| compound | space group | system | method | remark | result | measured |
|---|---|---|---|---|---|---|
| gudmundite (FeSbS) | - | (010) surface plane, 8.8 Å film | SevenNet-l3i5 (machine-learned potential) | - | surface energy 0.7 J/m2 | - |
| In3GaAlP2As3 | Cm | - | LDA | doubtful: it includes the strain energy of another functional's geometry | energy of mixing from In4AlP2As3 and Ga4AlP2As3 in the Cm structure 5.592 meV/atom | - |
| Y2LiNaSe4 | C2/m | - | HSE06@PBE | - | calculated band gap 2.6 eV | - |
| α-GeTe | R3m | (11-20) surface, 10.4 Å film | LDA | doubtful: it includes the strain energy of another functional's geometry | surface energy 0.5 J/m2 | - |
| SiGeC2 | P-4m2 | - | HSE06@PBE | - | calculated smallest direct gap 2.339 eV | - |
| W3MoS8 | Imm2 | neutral Vac_W (site 1 of 2), 24-atom cell | PBE+D3(BJ) | - | mean outward shift of the defect site's first shell of neighbours -0.014 Å; largest shift of a host atom 0.045 Å | - |
| CsCl-type LiAg | Pm-3m | (110) surface, 6.7 Å film | revPBE | - | density of states within about 0.2 eV of the Fermi level 0.300 states/eV per atom | - |
| SnTlCsF6 | P3m1 | - | HSE06@PBE | - | calculated widest gap near the Fermi level 6.309 eV; calculated gap between filled and empty levels 6.309 eV | - |
| (110)-oriented zinc blende HgSe surface | - | 11.1 Å film | HSE06 | - | ionization energy 5.8 eV | HgSe (F-43m): ionisation energy 5.8 eV (photoelectric threshold) |
| Zn8Se2Te3S3 | Pm | - | PET-MAD-S 1.6 (machine-learned potential) | - | formation energy -0.8 eV/atom | - |
| MoWS2Se2 | P-6m2 | Sb_Se, 1 in 8 | SevenNet-l3i5+D3(BJ) (machine-learned potential) | - | substitution energy 1.5 eV | - |
| LiCu3In2 | P-3m1 | Ag substituting for Cu (site 1 of 4), 5.56% Ag | PBE | - | density of states within about 0.4 eV of the Fermi level 0.389 states/eV per atom | - |
| (111)-oriented AuCu3-type Tl3La surface | - | 11.1 Å film | PW91 | doubtful: it includes the strain energy of another functional's geometry | surface energy 0.5 J/m2 | - |
| GaInAs2 | P3m1 | neutral Vac_As (next to 1 Ga and 3 In), 36-atom cell, from the pure elements | r2SCAN | - | formation energy 2.1 eV | - |
| α-SnO | - | 2D sheet, 4 layers | rSCAN | - | ionization energy 4.4 eV | SnO (P4/nmm): ionisation energy 4.65 eV (film, p-type, measured in air, photoelectron spectroscopy in air) |
| (110)-oriented Al4CoRh2Ru surface | P4mm | 10.4 Å film | PBEsol | - | mean distance to the nearest neighbour 2.494 Å; distance between the film's outermost nuclei 8.479 Å; shortest distance between two atoms 2.367 Å | - |
| (010)-oriented baddeleyite-type TaNO surface | - | 10.1 Å film | HSE06@PBE | - | calculated smallest direct gap 1.748 eV | bulk TaNO (P21/c): smallest direct gap 2.67 eV (powder, optical) |
| NbTi2N3 | I4/mmm | Bi_Nb, 1 in 5 | r2SCAN | - | substitution energy 7.6 eV | - |
| Li6O2ClBr | P4/mmm | Ni_Li (site 2 of 3), 1 in 18 | PBEsol | - | substitution energy 3.3 eV | - |
| Al2TeSe | P63mc | As_Se, 1 in 8 | r²SCAN+D3(BJ) | doubtful: the moment doesn't fit the electron count, so bands are partly filled on this k-mesh | net spin moment of the cell 0.558 μB; largest spin moment on one atom 0.078 μB | - |
| AlInO2 | P63/mmc | Pt_In, 1 in 8 | PBEsol | doubtful | substitution energy 0.2 eV | - |
| CdI2-type PtSe2 | - | 2D sheet, 2 layers | LDA | - | electron affinity 4.9 eV | - |
| Al2PAs | R3m | - | SevenNet-l3i5 (machine-learned potential) | - | shear modulus (Hill average) 35.63 GPa; Young's modulus (Hill average) 92.68 GPa; elastic constant C11 137.1 GPa; elastic constant C12 56.76 GPa; elastic constant C13 43.52 GPa; elastic constant C33 136.1 GPa | - |
| MoTaN2 | P-6m2 | - | PBEsol | - | density of states within about 0.4 eV of the Fermi level 0.423 states/eV per atom | - |